r2SCAN+D3(BJ)-ATM gives LuKO2 (space group #194) a volume of 15.1 Å3/atom.
HSE12s+SOC gives RhAg2CsF6 (space group #148) a computed minimum direct band gap of 4.592 eV.
PET-OMat-S (machine-learned potential) gives YRu2P2 (space group I4/mmm) (+1.12% shear strain between [100] and [001]) a lowest optical phonon frequency at Γ (imaginary shown as negative) of 114.1 1/cm.
HSE06 gives NiAs-type AlAs (+2% axial strain in the [0001] direction) a lowest optical phonon frequency at Γ (imaginary shown as negative) of 156.0 1/cm.
DD-r2SCANH+SOC gives Bi2Sb4O8Se (space group #2) a computed minimum direct band gap of 2.968 eV.
HSE06 gives Zn3AgIr2 (space group #65) a DOS within ~0.2 eV of EF of 0.134 states/eV per atom.
r2SCAN predicts that PtMo2Ta (space group #131) has a ΔEf of -0.22 eV per atom.
LAK gives InAgSb2 (space group #25) a DOS within ~0.2 eV of EF of 0.482 states/eV per atom and a mean carrier speed at the Fermi energy of 8.368 10⁵ m/s.
r2SCAN+rVV10+SOC predicts that CsPb2F5 (space group I4/mmm) (+1.6% uniaxial strain along [100]) has a computed minimum direct band gap of 3.580 eV.
HSE06 predicts that orthorhombic SnS (space group #62) has a computed minimum direct band gap of 1.679 eV. As measured, it has a smallest direct gap of 1.3 eV (orthorhombic, bulk).
vdW-DF-cx predicts that CuPdCa2P2 (space group #187) has a DOS within ~0.2 eV of EF of 0.276 states/eV per atom.
rVV10 predicts that ordered K2S0.5Se0.5 (space group #12) (remark: without LO-TO splitting) has a highest Γ-point phonon frequency of 198 1/cm.
MS1 gives TiRb2Br4Cl2 (space group #139) (remark: doubtful) an effective mass of electrons of 2.53 mₑ.
PBEsol predicts that Ni2Co4Li3Ge3 (space group #44) has a speed of sound (longitudinal, polycrystalline) of 6.228 km s⁻¹, an aggregate shear-wave velocity VS of 3.576 km s⁻¹ and a Debye characteristic temperature from elastic data of 537.6 K.
r2SCAN+D3(BJ) predicts that XeBr2 (space group #139) (remark: without LO-TO splitting) has a highest Γ-point phonon frequency of 298 1/cm.
r2SCAN+D4 predicts that Sb2O2Se (space group #11) has a computed electronic band gap of 1.95 eV.
r2SCAN+D3(BJ)-ATM gives YLa2F3Br6 (space group #12) a ΔEf of -3.06 eV per atom.
revPBE0 predicts that Hf2Ba3O7 (space group #139) has a volume of 16.0 Å3/atom.
CAM-B3LYP gives Al2PSb (space group R3m) (-1.5% biaxial strain in the (10-10) plane) a computed minimum direct band gap of 3.625 eV.
optB88-vdW predicts that MnSiO3 (space group #148) has a magnetic moment per atom of 0.00 Bohr magnetons per atom.
HSE06 gives ordered Ga0.25In0.75N (space group #31) a computed minimum direct band gap of 1.169 eV.
PBEsol predicts that TiNi4Ga (space group F-43m) has a DOS within ~0.2 eV of EF of 0.883 states/eV per atom, a Hill-averaged shear modulus GH of 81.62 GPa, a polycrystalline Young's modulus (Hill) of 215.3 GPa, a second-order elastic constant C11 of 274.8 GPa, a second-order elastic constant C12 of 160.5 GPa and a second-order elastic constant C44 of 103.6 GPa.
rVV10 predicts that CrV3Se8 (space group #164) (remark: doubtful: the run may have ended in a false, metastable or unconverged electronic or spin state) has a spin polarisation in the vicinity of the Fermi level of 40.42 %.
N12 gives Zn5MgSe6 (space group #25) a computed electronic band gap of 1.60 eV.
PBEsol gives Ir7Hf (space group #225) a computed electronic band gap of 0.00 eV.
PET-OMat-S (machine-learned potential) gives CdNaCsS2 (space group #119) a Hill-averaged shear modulus GH of 9.65 GPa, a polycrystalline Young's modulus (Hill) of 24.89 GPa, a second-order elastic constant C11 of 49.81 GPa, a second-order elastic constant C12 of 9.10 GPa, a second-order elastic constant C13 of 8.30 GPa and a second-order elastic constant C33 of 30.89 GPa.
LDA gives B3As2N (space group #156) a volume of 11.0 Å3/atom.
r2SCAN predicts that Pt4Ru2Sc3Zr3 (space group #139) has a DOS within ~0.4 eV of EF of 0.590 states/eV per atom and a maximum phonon frequency at Γ (simulation cell) of 272.4 1/cm.
GW (G0W0@r2SCAN) predicts that ordered GaAs0.4Sb0.6 (space group #44) has a computed electronic band gap of 0.85 eV.
rev-vdW-DF2 gives kesterite Cu2ZnGeS4 (space group I-4) (+3% biaxial strain in the (110) plane, other dimensions held) (remark: doubtful: the gap is so narrow that the bands may be crossed or inverted) a computed electronic band gap of 0.09 eV. Experimentally, unstrained Cu2ZnGeS4 (I-4) has a band gap of 2.25 eV (single crystal, spectroscopic ellipsometry at room temperature).
SevenNet-0 (machine-learned potential) predicts that TiBaN2 (space group #129) has a volume of 16.2 Å3/atom.
DD-r2SCANH gives ZrGeO4 (space group #65) (-0.75% axial strain in the [100] direction) a computed minimum direct band gap of 3.812 eV.